## CsRb3Zn2Sn2 in Pm
r2SCAN results
volume per atom: 40.8 A^3/atom

## Al3BAs4 in Cm
r2SCAN results
incompressibility: 85 GPa

## Hf3ZrO8 in R-3m, at 5 GPa
r2SCAN results
me*: 1.21 mₑ

## Ga2Sc3N5 in C2/m
r2SCAN results
harmonic mean of the directional hole effective masses: 0.483 mₑ

## TaNb2Ni2Al7 in Cm, uniaxial strain ∥ [010]: +3%
HSE06 results
calculated Eg: 0.00 eV

## LiSeAsS in Cm
r2SCAN results
median ħω of optical transitions: 1.333 eV

## UNiGa5 in P4/mmm
PBEsol results
remark: not the ground state
net magnetic moment μ: 0.12 Bohr magnetons per atom

## TeSe in Fm-3m
HSE06 results
calculated Eg: 0.00 eV
experiment: Se0.5Te0.5 (alloy, P3121): optical gap 0.75 eV (approximate, nominal composition, optical absorption)

## HfIrSb in P-42m
LDA results
remark: doubtful: it includes the strain energy of another functional's geometry
enthalpy of formation: -0.66 eV atom⁻¹

## SrAl2O4 in Ama2
PBEsol results
me*: 0.42 mₑ

## Na2Li4UO6 in P-3m1
MACE-MPA-0 (machine-learned potential) results
elastic stiffness c11: 107.9 GPa
elastic stiffness c12: 33.53 GPa
elastic stiffness c13: -9.25 GPa
elastic stiffness c33: 89.58 GPa
elastic stiffness c44: -72.11 GPa

## Zr3SSe3Te2 in P3m1
r2SCAN+D3(BJ) results
volume per atom: 26.8 A^3/atom

## L21 MnCo2Ge, (001) plane strained biaxially by -1.6%
HSE06 results
density of states within about 0.2 eV of the Fermi energy: 0.337 states/eV per atom
near-EF spin polarization: 0.25 %
max. atomic spin moment ms: 3.568 μ_B
experiment: unstrained MnCo2Ge (Fm-3m): ordered moment 3.25 μB (for Mn, XMCD)

## TiAlO3 in R3m
HSE06 results
volume per atom: 10.4 A^3/atom

## K2LiTiCl6 in P-3m1
PBEsol results
net magnetic moment μ: 0.10 Bohr magnetons per atom

## CrCl3 in Pm-3m
r2SCAN results
remark: not the ground state
max. atomic spin moment ms: 2.845 μ_B
experiment: CrCl3 (vacancy-ordered CdCl2 type): ordered moment 3 μB (for Cr)

## LaAu2Li2 in I4/mmm, (001) plane strained biaxially by -1.6%
CHGNet 0.3.0 (machine-learned potential) results
energy relative to the unstrained structure: 1.863 meV per atom
direction-averaged in-plane stress σip (positive for tension): -0.872 GPa

## NbMoS4 in R3m, at 1.5 GPa
rev-vdW-DF2 results
volume per atom: 17.8 A^3/atom

## InPS2Se2 in P1
HSE06 results
remark: without LO-TO splitting
ω_max(Γ): 544 1/cm

## La4InGaN2 in P-6m2
r2SCAN results
enthalpy of formation: -0.91 eV atom⁻¹

## MoFe4Au in F-43m, (001) plane strained biaxially by +1%
PBEsol results
remark: doubtful
density of states within about 0.2 eV of the Fermi energy: 0.834 states/eV per atom
near-EF spin polarization: -11.55 %
max. atomic spin moment ms: 1.772 μ_B
energy relative to the unstrained structure: 2.498 meV per atom
direction-averaged in-plane stress σip (positive for tension): 3.465 GPa

## CaBi2O6 in P-31m, +1% biaxial strain in the (10-10) plane, other dimensions held
TM results
harmonic mean of the directional hole effective masses: 3.809 mₑ

## CTe2 in Pbcn, at 1 GPa
GW (G₀W₀@HSE06) results
calculated direct gap Eg,dir: 1.592 eV

## Ag4Ir5 in I4/mmm
LDA results
remark: doubtful: it includes the strain energy of another functional's geometry
enthalpy of formation: 0.13 eV atom⁻¹

## CaGeTe2 in P4/mmm
r2SCAN+SOC results
remark: doubtful: it includes the strain energy of another functional's geometry
enthalpy of formation: -0.89 eV atom⁻¹

## La2Ru3Pd4 in Fmmm
HSE06 results
density of states within about 0.2 eV of the Fermi energy: 0.506 states/eV per atom

## YTaN2O in Ima2
PBEsol results
volume per atom: 12.2 A^3/atom

## Eu3HgSTe3 in R3m, +1% biaxial strain in the (11-20) plane
HSE06 results
max. atomic spin moment ms: 6.963 μ_B

## LiZr3C2 in P63/mmc, on the lattice of MgZr3C2
SOGGA results
density of states within about 0.4 eV of the Fermi energy: 0.576 states/eV per atom

## LaCuSe in P4/nmm, at the lattice parameters of LaAuSe
r2SCAN results
density of states within about 0.2 eV of the Fermi energy: 0.081 states/eV per atom

## In3Al4AsP6 in R3m
r2SCAN results
harmonic mean of the directional hole effective masses: 0.276 mₑ

## SnS2 in P42/nmc
r2SCAN+D3(BJ) results
calculated direct gap Eg,dir: 1.446 eV
experiment: SnS2 (P-3m1): smallest direct gap 2.88 eV (optical measurement)